With HSE06, we obtain for Ca6Sn2NCl [Fm-3m] a computed minimum direct band gap of 0.52 eV.
Calculations on orthorhombic NbSrNa5P4 [Cmc21, #36] with HSE06 yield a computed minimum direct band gap of 2.18 eV, a density of 2.52 g/cc and a ΔE vs. competing phases of -1 meV per atom.
With HSE06, we obtain for triclinic W2VSe2S2 [P-1, #2] a computed minimum direct band gap of 1.12 eV.
Calculations on tetragonal AlTlMgGeAs4 [I-4, #82] with HSE06 yield a computed minimum direct band gap of 1.11 eV.
With r2SCAN+rVV10, we obtain for orthorhombic GaNa3P2 [Ibam, #72] a computed minimum direct band gap of 1.73 eV.
Calculations on monoclinic BiYO4 [P2/c, #13] with r2SCAN+rVV10 yield a computed minimum direct band gap of 1.26 eV.
Calculations on rhombohedral RhBiO3 [R3c, #161] with HSE06 yield a computed minimum direct band gap of 2.32 eV, a computed band gap including spin-orbit coupling of 1.84 eV, a density of 9.72 g/cc and a ΔE vs. competing phases of 44 meV per atom. Measurements on RhBiO3 (Pnma) find a band gap of 1.3 eV (powder, diffuse reflectance).
With HSE06, we obtain for orthorhombic ordered Hg0.5Cd0.5AsP [C222, #21] a computed minimum direct band gap of 1.47 eV.
Calculations on AlGdO3 perovskite with HSE06 yield a computed minimum direct band gap of 6.83 eV. As measured, AlGdO3 (Pnma) has an optical gap of 7.08 eV (host exciton energy).
With HSE06, we obtain for sulvanite-type VCu3Te4 a computed minimum direct band gap of 1.35 eV.
Calculations on hexagonal ordered Sn0.5Ge0.25Si0.25 [P63mc, #186] with HSE06 yield a computed minimum direct band gap of 0.42 eV.
Calculations on rhombohedral ordered CaHg0.5Cd0.5S2 [R-3m, #166] with HSE06 yield a computed minimum direct band gap of 2.68 eV.
With HSE06, we obtain for tetragonal MgCs2GeTe4 [I-42m, #121] a computed minimum direct band gap of 1.94 eV and a computed band gap including spin-orbit coupling of 1.34 eV.
Calculations on monoclinic Ti3Al4B4O18 [P21/c, #14] (ISPIN = 1) with r2SCAN+U yield a computed minimum direct band gap of 2.97 eV.
Calculations on triclinic Al2Si2O7 [P-1, #2] with HSE06 yield a computed minimum direct band gap of 7.28 eV.
Calculations on monoclinic SiHBr [P21/m, #11] with HSE06 yield a computed minimum direct band gap of 3.15 eV.
Calculations on monoclinic ordered Cs0.5Li0.5VSi2O6 [C2/m, #12] with r2SCAN+U yield a computed minimum direct band gap of 1.56 eV.
With r2SCAN, we obtain for monoclinic PbTeO3 [P21/c, #14] a computed minimum direct band gap of 3.41 eV.
With HSE06, we obtain for orthorhombic ZrHI3 [Ima2, #46] a computed minimum direct band gap of 2.77 eV.
With HSE06, we obtain for cubic ordered GaAs0.75P0.25 [P-43m, #215] a computed minimum direct band gap of 1.61 eV, a computed band gap including spin-orbit coupling of 1.51 eV, a density of 4.99 g/cc and a ΔE vs. competing phases of 7 meV per atom. When GaAs0.75P0.25 (alloy, F-43m) is measured, the band gap is 1.72 eV (film, photoluminescence).
Calculations on triclinic ordered AgMg2.5Cd1.5I9 [P1, #1] with HSE06 yield a computed minimum direct band gap of 3.23 eV.
Calculations on tetragonal VCuLi2S4 [P-42m, #111] with HSE06 yield a computed minimum direct band gap of 2.66 eV.
Calculations on cubic IrSbTe [P213, #198] with HSE06 yield a computed minimum direct band gap of 1.61 eV.
Calculations on orthorhombic HfLaSi4C2N5 [Cmc21, #36] with HSE06 yield a computed minimum direct band gap of 2.02 eV.